First-principles data

Calculations on MgCdHgTe3 (C222_1, No. 20) with r²SCAN yield a S-wave velocity of the polycrystalline material of 1.554 km s⁻¹ and a θD from elastic constants of 159.1 K.
Calculations on Ga5PAs3Sb (Imm2, No. 44) with PBEsol (remark: without LO-TO splitting) yield a highest optical phonon frequency at Γ of 339 1/cm.
With PBEsol, we obtain for BaEuCu2Se2F2 (P4mm, No. 99) (+2% biaxial strain in the (001) plane, other dimensions held) a magnetic moment per atom of 0.87 μ_B/atom.
With SCAN+rVV10, we obtain for Ga2SnI6 (R3, No. 146) a volume of 40.1 Å3/atom.
Calculations on MgCd2SnO4 (Imm2, No. 44) with mBEEF yield a median energy of optical transitions of 4.356 eV.
With r²SCAN, we obtain for Cs2PtTeO6 (P-3m1) a volume of 19.5 Å3/atom.
With r²SCAN, we obtain for Cs2SnClBr5 (I4mm, No. 107) a compression modulus of 11 GPa.
With MACE-MPA-0 (machine-learned potential), we obtain for Zr3NbTa6Si8 (P1, No. 1) a wavenumber of the lowest-lying optical phonon at the Brillouin zone centre (negative if imaginary) of 83.80 1/cm.
With PBEsol, we obtain for Ti2MnRh2NiGa2 (P-4m2) a compression modulus of 209 GPa.
Calculations on SnGe (P21) with PET-OMAD-S (machine-learned potential) yield a volume of 24.9 Å3/atom.
With PET-OMat-S (machine-learned potential), we obtain for Li2ThAs2 (P-3m1) a wavenumber of the lowest-lying optical phonon at the Brillouin zone centre (negative if imaginary) of 120.2 1/cm.
Calculations on Sc4PtAg2Ga (R-3m) with r²SCAN yield a density of states N(E) averaged over approximately EF ± 0.2 eV of 0.691 states/eV per atom, a Voigt–Reuss–Hill shear modulus of 38.80 GPa, a polycrystalline Young's modulus (Hill) of 103.3 GPa, an elastic stiffness c11 of 159.0 GPa, an elastic stiffness c12 of 79.52 GPa and an elastic stiffness c13 of 64.54 GPa.
Calculations on TbCuAs2 (P4/nmm) (-0.75% biaxial strain in the (001) plane) with SevenNet-l3i5 (machine-learned potential) yield a volume of 18.8 Å3/atom. As measured, unstrained TbCuAs2 (P4/nmm) has a volume of 18.83 Å³/atom (293 K, diffraction).
Calculations on Pb4CdTe5 (P-6m2, No. 187) with PET-MAD-S 1.6 (machine-learned potential) yield a volume of 41.5 Å3/atom.
With HSE06+BSE, we obtain for Sr3AlO4F (I4/mcm, No. 140) a refractive index at 589 nm including excitonic effects of 1.877.
With rVV10, we obtain for C2N4O4S3 (C2/c) (-1% biaxial strain in the (001) plane) an average electron effective mass of 2.74 m_e.
With HSE06, we obtain for YAuOSe (Cmme, No. 67) a volume of 18.8 Å3/atom.
Calculations on C10H14O4Pt (P-1, No. 2) (at 1.5 GPa) with r²SCAN+rVV10 yield a longest center-to-vertex distance in the C coordination polyhedron of 1.493 Å and a volume change of -8.075 %.
Calculations on NbPd2 (Immm) with MS-PBEl yield a density of states N(E) averaged over approximately EF ± 0.2 eV of 0.612 states/eV per atom and a Fermi velocity averaged over the Fermi surface of 5.567 10⁵ m/s.
With r²SCAN, we obtain for AsNO (I2_12_12_1, No. 24) (on the lattice of PNO) a calculated band-gap energy of 3.19 eV.
With AK13, we obtain for C18H24N2O4 (P-1) (at 2 GPa) (remark: doubtful) an average electron effective mass of 3.54 m_e.
With HSE06, we obtain for CaPbMo2O8 (I-4, No. 82) an E_f of -2.20 eV atom⁻¹.
With LDA, we obtain for Ti2FeIr2CuGa2 (I-4, No. 82) (remark: doubtful: it includes the strain energy of another functional's geometry) an energy measured from that of the P-4m2 ordering with an unlike-pair fraction of 100% of 17.64 meV per atom.
Calculations on Ga3B2SbN3As3 (P31m) (at 1.5 GPa) with r²SCAN yield a volume of 14.7 Å3/atom.
Calculations on WCr2PtC (P4/mmm, No. 123) with PBEsol yield a volume of 12.1 Å3/atom.
Calculations on Hf2MoPt (P4/mmm, No. 123) with optB88-vdW (remark: without LO-TO splitting) yield a highest optical phonon frequency at Γ of 194 1/cm.
Calculations on YSc2Ga2N5 (R3m, No. 160) with LAK yield a hole effective mass (harmonic mean over directions) of 0.726 m_e.
With PBEsol, we obtain for Mg4Pd3In (P4/mmm, No. 123) (remark: without LO-TO splitting) a highest optical phonon frequency at Γ of 293 1/cm.
With PBEsol, we obtain for Nb2Co3Cu (R-3m, No. 166) a wavenumber of the lowest-lying optical phonon at the Brillouin zone centre (negative if imaginary) of -93.09 1/cm.
Calculations on LiCu2TaSeS3 (C2, No. 5) with TM (remark: doubtful: it includes the strain energy of another functional's geometry) yield an energy per atom referenced to the Cm atomic arrangement of 0.546 meV per atom.
Calculations on MoPtGe (Pnma, No. 62) with HSE03+SOC yield a calculated band-gap energy of 0.00 eV.
Calculations on Ag2LaYS4 (I-4m2, No. 119) with DD-r²SCANH yield a calculated band-gap energy of 1.51 eV.